Simulation summary

ScCl3 [P63/mcm] | the learned potential PET-MAD, at its own relaxed structure and not DFT's | volume in a learned potential, at its own relaxed structure: 28.57 Å³ per atom | formation energy in a learned potential, at its own relaxed structures: -2.382 eV per atom | energy above rivals in a learned potential, at its own relaxed structures: 72 meV per atom; vs expt.: ScCl3 (R-3): volume 26.11 Å³/atom (293 K, diffraction), formation enthalpy -925.1 kJ/mol (298 K)
Ba₂ClGe₂O₇V [P4bm, No. 100] | r2SCAN+U | volume: 16 Å³/atom
Cl₃CsNi [P6₃/mmc, No. 194] | r2SCAN+rVV10 | largest atomic moment: 1.59 μB | magnetisation: 0.00 T | lead of parallel spins over the best other order: -6 meV per magnetic atom; vs expt.: ordered moment 1.1 μB (for Ni, neutron diffraction)
Ho3HgN [Cmcm] | r2SCAN | formation energy: -1.1 eV/atom
Ba2TiO4 [Fmm2] | the RPA on formation and cohesion (on PBEsol's orbitals) (remark: from hcp Ti) | formation energy by the RPA: -3.22 eV per atom; vs expt.: Ba2TiO4 (P21/c): formation enthalpy -2243 kJ/mol, or -3.321 eV per atom
RbBr3 [I4/mcm] | r2SCAN+rVV10 | volume: 36 Å³/atom
Cl₆CuNb [R3, No. 146] | HSE06 | calculated least direct gap: 1.91 eV
CMn₃ [Pnma, No. 62] | r2SCAN (remark: the magnetic order is undecided) | net magnetic moment: 0.7 μB/atom
AuS₄V₂ [Imm2, No. 44] | r2SCAN | formation energy: -0.9 eV/atom
BrN₃S₄ [P2₁/m, No. 11] | r2SCAN+D4 | density: 2.26 g/cm³ | energy above competing phases: 426 meV/atom
KLuP2S6 [Fdd2], gap: HSE06 | the Bethe-Salpeter equation (on r2SCAN's bands, from HSE06's gap) | photon energy of the first bright exciton (counted from HSE06's gap): 3.30 eV
KMgAlP2 [C2/m] | LAK | formation energy: -0.8 eV/atom